Compound  Symmetry  Method  Volume [Å³/atom]  experimental value
C5H6NO3P  Pna21  r2SCAN+rVV10  9.5  volume = 10.07 Å³/atom (295 K, diffraction)
CoMoSi  Pnma, no. 62  DFT-r2SCAN  12.4  -
Sr2Pb2CuFeO6  Pmc21  r2SCAN+U  15.6  volume = 15.34 Å³/atom (diffraction)
PbSrTeO6  P-31c, no. 163  DFT-r2SCAN  15.2  -
C9H13CuIN9S3  P-1  r2SCAN+rVV10  11.6  -
Er-211 (CuEr2BaO5)  -  r2SCAN+U  13.3  volume = 13.40 Å³/atom (diffraction)
KAmSiSe4  P21  r2SCAN+rVV10  28.2  -
Tl3Rb2CsCl6  C2/m, no. 12  r2SCAN+rVV10  34.6  -